Calculated properties

DFT (LDA) gives CuAuReCl6 in R3 a calculated Eg of 0.0 eV.
revPBE predicts that PbCdS2 in R-3m (on the lattice of PbHgS2) has a calculated Eg of 0.9 eV.
DFT-PBE predicts that CuPt-ordered Ga2PAs in R3m (+2.25% biaxial strain in the (0001) plane, other dimensions held) has a calculated Eg of 0.4 eV. When unstrained Ga2PAs (alloy, F-43m) is measured, the band gap is 2.0 eV (300 K).
DFT-PBEsol predicts that Y2Si2O7 in P21/m (+1% uniaxial strain along [100]) has a calculated Eg of 5.2 eV.
HSEsol predicts that ordered Mo0.5W0.5O2 in Pc has a calculated Eg of 0.0 eV.
PBE+D3(BJ) gives ordered W0.5Mo0.5SeTe in P21/m (+1.6% biaxial strain in the (001) plane, other dimensions held) a calculated Eg of 0.0 eV.
r²SCAN+rVV10 gives fcc Li a calculated Eg of 0.0 eV. When Li (phase not stated) is measured, the band gap is 0 eV (a metal, no gap).
HSEsol predicts that ordered WVS3.5Se0.5 in Pm has a calculated Eg of 0.0 eV.
DFT-PBEsol predicts that cubic SrTiO3 (-0.8% uniaxial strain along [110]) has a calculated Eg of 1.8 eV. In the lab, unstrained SrTiO3 (Pm-3m) shows a band gap of 3.2 eV (bulk).
HSE03 gives ordered In0.5Ga0.5P0.5As0.5 in P3m1 (-1.6% biaxial strain in the (0001) plane) a calculated Eg of 0.6 eV.
HSEsol gives Ga3NAs2 in I-4m2 (on the lattice of Al3NAs2) a calculated Eg of 0.4 eV.
GFN1-xTB (tight binding) predicts that PbSi4CGe4 in R3m has a calculated Eg of 0.0 eV.
PBE0@PBE gives GaAlO3 in Cm (at 1.5 GPa) a calculated Eg of 5.9 eV. In experiments on GaAlO3 (alloy, R-3c), the band gap is 6.45 eV (film, XPS energy-loss onset).
DFT-HSE06 predicts that InTlTe in Pnma has a calculated Eg of 0.0 eV.
DFT-r2SCAN gives RuCo in Cmmm a calculated Eg of 0.0 eV.
DFT-PBE gives wurtzite InN in P63mc (+2.4% biaxial strain in the (0001) plane, other dimensions held) a calculated Eg of 0.0 eV. Experiment gives unstrained InN (P63mc) a band gap of 0.7 eV (approximate).
mBJ predicts that KScAg4O4 in I-4m2 (at 10 GPa) has a calculated Eg of 1.9 eV.
DFT (LDA) gives 2H-WSe2 a calculated Eg of 0.7 eV. In the lab, it shows a band gap of 1.2 eV (indirect).
DFT-r2SCAN predicts that KBa4Sb3O in I4/mcm (-2.25% biaxial strain in the (010) plane, other dimensions held) has a calculated Eg of 1.3 eV.
GW (G₀W₀@PBE) gives AlB3N4 in P3m1 (+2% biaxial strain in the (11-20) plane) a calculated Eg of 4.9 eV.
HSE06@PBE gives Sn3Si2GeO12 in P2 a calculated Eg of 3.7 eV.
DFT-PBE gives ZnPt2In3 in R3m (on the lattice of MgPt2In3) a calculated Eg of 0.0 eV.
DFT-PBE predicts that TiO2 in Fm-3m (on the lattice of HfO2) has a calculated Eg of 1.0 eV. Measurements on unstrained TiO2 (phase not stated) find a band gap of 3.2 eV (bulk).
HSE06@PBE predicts that TaO2F in P4/mmm has a calculated Eg of 3.4 eV. When TaO2F (Pm-3m) is measured, the optical gap is 4.1 eV (powder, diffuse reflectance).